DFT-HSE06 predicts that Li3YAs2 [P-3m1] has a computed E_gap of 0.68 eV.

HSE06@PBE gives smithsonite (ZnCO3) [R-3c] a computed E_gap of 5.84 eV.

DFT-PBEsol gives Cd5AuAg2 [Immm] a computed E_gap of 0.00 eV.

HSE12s gives SrIr2B2 [Fddd] a computed E_gap of 0.00 eV.

sX-LDA predicts that BaCdB2O5 [C2] (on the lattice of BaMgB2O5) has a computed E_gap of 4.40 eV.

DFT-r2SCAN predicts that Cd2Si2P3Sb [C2] (lattice fixed to that of Cd2Si2P3As) has a computed E_gap of 0.96 eV.

DFT-PBEsol predicts that La3NiAl5 [P-62m] has a computed E_gap of 0.00 eV.

PBE0 predicts that Sr2ZnO3 [Pnma] (ε_biax = +2% in the (100) plane) has a computed E_gap of 4.85 eV.

mBJ predicts that YScIn2N4 [P2/m] (+2.4% equibiaxial strain in (001), other strain components zero) has a computed E_gap of 2.42 eV.

OFR2 gives Sr2NiGe [R3m] a computed E_gap of 0.00 eV.

MGGAC gives CoAsO4 [C2/m] (ε_biax = +1.2% in the (100) plane) a computed E_gap of 2.50 eV.

CAM-B3LYP gives Ca2MgO3 [Immm] (at 3 GPa) a computed E_gap of 9.15 eV.

r2SCAN+D4 gives CsCaP [P4/nmm] (+1% equibiaxial strain in (001), other strain components zero) a computed E_gap of 1.88 eV.

optB88-vdW predicts that BaPdSnSi2 [I4mm] has a computed E_gap of 0.00 eV.

As measured, CdSe (hexagonal, P63mc) at ambient pressure has a band gap of 1.7 eV. DD-RSH-CAM gives wurtzite CdSe [P63mc] (at 2 GPa) a computed E_gap of 1.83 eV.

DFT-HSE06 gives Mo2Al3 [Fdd2] a computed E_gap of 0.00 eV.

DFT-HSE06 predicts that In4GaPAs4 [Imm2] (-2.4% uniaxial strain along [010], other dimensions held) has a computed E_gap of 0.67 eV.

DFT (LDA) predicts that PdS2Cl6 [P-1] (at 4 GPa) has a computed E_gap of 1.17 eV.

In the lab, TaAl (phase not stated) shows a band gap of 0 eV (metallic, no gap). DFT-PBEsol predicts that TaAl [P2_13] has a computed E_gap of 0.00 eV.

DFT-PBEsol predicts that CdInAsS [R3m] (remark: doubtful: the gap is so narrow that the bands may be crossed or inverted) has a computed E_gap of 0.03 eV.

DFT-PBEsol gives MgCd3SeTe3 [Pmm2] (uniaxial [010] strain of -2%) a computed E_gap of 0.76 eV.

DFT-HSE06 gives TaWMo4 [Cmmm] (ε_biax = -3% in the (010) plane) a computed E_gap of 0.00 eV.

DD-RSH-CAM predicts that ScAl3N4 [P3m1] has a computed E_gap of 5.04 eV.

r2SCAN+rVV10 gives Cd2SrS3 [Immm] a computed E_gap of 1.73 eV.

r2SCAN+SOC predicts that ZrTiAu2Al2 [C2/m] has a computed E_gap of 0.00 eV.

In the lab, Sb2S2Se (alloy, Pnma) shows a band gap of 1.42 eV (film, optical transmission). HSE06+D3 predicts that Sb2S2Se [R-3m] (-1.5% biaxial strain in the (0001) plane) has a computed E_gap of 1.03 eV.

DFT-HSE06 predicts that PbMgSSe [P63mc] (at 1 GPa) has a computed E_gap of 1.93 eV.

MVS gives Tl2PbI2Cl2 [Cm] a computed E_gap of 2.66 eV.

TPSS gives GaAl2B2P5 [R3m] a computed E_gap of 0.84 eV.

HISS+SOC predicts that Zn7Al [P-6m2] has a computed E_gap of 0.00 eV.

DFT-HSE06 predicts that Fr2AgGaF6 [Fm-3m] (+0.75% biaxial strain in the (111) plane) has a computed E_gap of 4.84 eV.

DFT-HSE06 predicts that Ni2CuAl3 [Cmmm] (at 10 GPa) has a computed E_gap of 0.00 eV.